Computed values

With PET-OMat-S (machine-learned potential), we obtain for YZrRu2Cu2 (P3m1) an energy of formation of -0.3 eV per atom.
Calculations on SnSb2Te4 (R-3m, no. 166) with DFT-LDA yield an energy of formation of -0.2 eV per atom. When SnSb2Te4 (R-3m) is measured, the formation enthalpy is -143.6 kJ/mol (powder, 298 K, EMF of concentration cells).
Calculations on BeGa2O4 (P21/m) with r²SCAN yield an energy of formation of -2.3 eV per atom.
With GGA-PBE, we obtain for ordered Sn0.5Si0.5O2 (C2221, no. 20) (remark: doubtful: it includes the strain energy of another functional's geometry) an energy of formation of -2.0 eV per atom.
Calculations on KFe2As2 (I4/mmm) with PET-OMat-S (machine-learned potential) yield an energy of formation of -0.3 eV per atom.
Calculations on potassium tetrafluoropalladate(II) (K2PdF4) (I4/mmm, no. 139) with GGA-PBEsol yield an energy of formation of -2.1 eV per atom.
Calculations on ordered Bi2S1.5Se1.5 (C2/m, no. 12) with SevenNet-0+D3(BJ) (machine-learned potential) yield an energy of formation of -0.4 eV per atom.
Calculations on Cd2HfSnO6 (R3, no. 146) with MACE-MPA-0 (machine-learned potential) yield an energy of formation of -2.1 eV per atom.
Calculations on Mg2CdZnSO3 (Pm) with DFT-LDA yield an energy of formation of -1.9 eV per atom.
Calculations on Ge4SOSeTe (Pm) with rVV10 yield an energy of formation of -0.4 eV per atom.
Calculations on PbSi5C6 (Cm) with PET-MAD-S 1.6 (machine-learned potential) yield an energy of formation of 0.1 eV per atom.
Calculations on CdHgSeTe (P3m1) with r²SCAN+rVV10 (remark: doubtful: it includes the strain energy of another functional's geometry) yield an energy of formation of -0.4 eV per atom.